Within PBEsol, a (001)-oriented surface of CsSeO$_4$ [I4$_1$/amd, #141] (14.6 Å slab) is found to have a calculated energy gap of 0.00 eV.
An aluminum substitutional on silicon in 2H-SiGe (sublattice concentration 1/18) was studied in PBEsol, where its substitution energy equals 0.39 eV.
Al$_2$LuLaO$_6$ [R3, #146] was studied in PBE+D3(BJ), where its calculated energy gap equals 5.09 eV.
Within r2SCAN+D3(BJ)-ATM, NbLuSe$_4$ [P$\bar{6}$m2, #187] (ε$_{biaxial}$ = -1%, strain plane (0001)) (remark: doubtful) is found to have a density of electronic states g(E) within roughly 0.4 eV on either side of the Fermi level of 0.741 states/eV per atom.
Within PBE, NiCoSi$_4$ [C2/m, #12] is found to have a formation energy of -0.45 eV per atom.
Within LDA, Al$_2$PbO$_4$ [Ama2, #40] is found to have a volume of 13.6 Å3/atom. Experimentally, it has a volume of 14.14 Å³/atom (diffraction).
Within MACE-MPA-0+D3(BJ) (machine-learned potential), a (11$\bar{2}$0)-oriented surface of 2H-InCuO$_2$ (8.4 Å slab) is found to have a surface energy of 1.13 J/m².
Within PBEsol, Be$_3$Te$_2$S [Cc, #9] is found to have a largest normal-mode wavenumber at the simulation cell's Brillouin-zone center of 552.4 cm-1 and a mixing enthalpy with respect to F$\bar{4}$3m BeS and F$\bar{4}$3m BeTe of 52.73 meV atom⁻¹.
A neutral nitrogen self-interstitial in beta-Ge$_3$N$_4$ (supercell size: 28 atoms, chemical potential limit: Ge-rich) was studied in PBE (remark: doubtful: it includes the strain energy of another functional's geometry), where its E$_f$ equals 4.59 eV.
Within r2SCAN, a bromine substitutional on tellurium (site 4 of 8) in Mo$_3$VTe$_8$ [Pm, #6] (sublattice concentration 1/16) is found to have a density of electronic states g(E) within roughly 0.4 eV on either side of the Fermi level of 0.343 states/eV per atom.
Neutral chlorine on the bromine site in Li$_4$Cl$_3$Br [R$\bar{3}$m, #166] (32-atom host supercell, chemical potentials taken from the elemental phases) was studied in PBEsol (remark: doubtful: it includes the strain energy of another functional's geometry), where its E$_f$ equals -0.36 eV.
Within PBE, Hg substituting for Ga (next to 3 As and 1 P) in Ga3Al2P3As2 [Cm] (16.7% Hg) is found to have a lattice parameter a of 13.22 Å, a lattice constant b of 3.930 Å, a unit cell dimension c of 9.819 Å, a ⟨d$_{NN}$⟩ (dopant site, 4-fold coordination) of 2.611 Å and a relative change in mean atomic volume of 1.916 %.
A (001)-oriented surface of NaCl-type RbBr (17.0 Å slab) was studied in LDA, where its electron affinity χ equals 1.34 eV.
A (010)-oriented surface of NbTiZrN$_3$ [Imm2, #44] (6.6 Å slab) was studied in PET-OMAD-S (machine-learned potential), where its surface energy equals 1.22 J/m².
Within PBE, the (11-20) surface of GaAlN2 [P3m1] (4.7 Å film) (remark: doubtful: it includes the strain energy of another functional's geometry) is found to have a surface energy of 2.08 J/m².
Within rev-vdW-DF2, graphite (C) [P6$_3$/mmc, #194] is found to have a volume of 8.7 Å3/atom. As measured, C (P63/mmc) has a volume of 8.82 Å³/atom (diffraction).
A two-dimensional crystal of ZrSnTeSSe$_2$ was studied in r2SCAN, where its calculated energy gap equals 0.00 eV.
In$_2$Sr$_4$PN [Amm2, #38] was studied in PBE, where its lowest ω$_{opt}$(Γ) (< 0 if imaginary) equals 38.49 cm-1.
Within PBE+D3(BJ), a vanadium substitutional on tungsten in WNbSSe$_3$ [P3m1, #156] (sublattice concentration 1/4) is found to have a substitution energy of -0.19 eV.
A (110) film of TiAu (about 7 Å thick) was studied in r2SCAN, where its net spin moment equals 0.55 μ_B/atom.
Within r2SCAN, a (100)-oriented surface of NiFe$_2$ [C2/m, #12] (12.3 Å slab) is found to have a net spin moment of 2.09 μ_B/atom.
A (110)-oriented surface of B2 CoFe [Pm$\bar{3}$m, #221] (9.9 Å slab) was studied in EAM (force field), where its surface energy equals 1.76 J/m².
Within MACE-MPA-0 (machine-learned potential), V2NbB3 [P-3m1] is found to have a volume of 10.7 Å3/atom.
A tungsten substitutional on tantalum (site 1 of 3) in MoTa$_3$S$_6$ [R3, #146] (16.7% W doping) was studied in PBE, where its density of electronic states g(E) within roughly 0.4 eV on either side of the Fermi level equals 0.518 states/eV per atom.
A (110)-oriented surface of NiPtCoFe [P4mm, #99] (5.5 Å slab) was studied in PBE (remark: doubtful: it includes the strain energy of another functional's geometry), where its surface energy equals 2.31 J/m².
A (110)-oriented surface of zinc-blende AlN (12.4 Å slab) was studied in r2SCAN, where its electron affinity χ equals 2.59 eV. In experiments on AlN (wurtzite, P63mc), the electron affinity is 1.9 eV (298 K).
A (010)-oriented slab of InScN$_2$ (roughly 8 Å in thickness, a {110} face of the cubic parent, outermost scandium substituted with gallium) was studied in HSE06 (remark: doubtful: this k-mesh is coarse for a metal), where its work function Φ equals 5.05 eV.
A neutral Ti vacancy in BaTiO3 [Amm2] (under +2.4% of biaxial strain in the (001) plane, 30-atom cell, from the pure elements) was studied in RPBE (remark: doubtful: it includes the strain energy of another functional's geometry), where its E$_f$ equals 13.71 eV.
InScO$_3$ [R32, #155] was studied in r2SCAN+rVV10, where its calculated maximum bandgap in the neighbourhood of the Fermi energy equals 3.527 eV and its calculated occupied-unoccupied gap equals 3.527 eV.
Al$_2$PAs [R3m, #160] (biaxially strained by -1% in the (0001) plane ({111} in cubic notation)) was studied in HSE06, where its calculated maximum bandgap in the neighbourhood of the Fermi energy equals 1.953 eV and its calculated occupied-unoccupied gap equals 1.953 eV.
A (11$\bar{2}$0)-oriented slab of Cd$_2$SrSb$_2$ (thickness ≈ 9 Å) was studied in PBEsol, where its lattice parameter a equals 7.737 Å, its lattice constant b equals 8.151 Å, its mean NN distance equals 2.924 Å and its thickness between the outermost atoms equals 7.522 Å.
Within r2SCAN, a (100)-oriented surface of Ru$_2$YSi$_2$ [I4/mmm, #139] (6.2 Å slab) is found to have a work function Φ of 4.42 eV.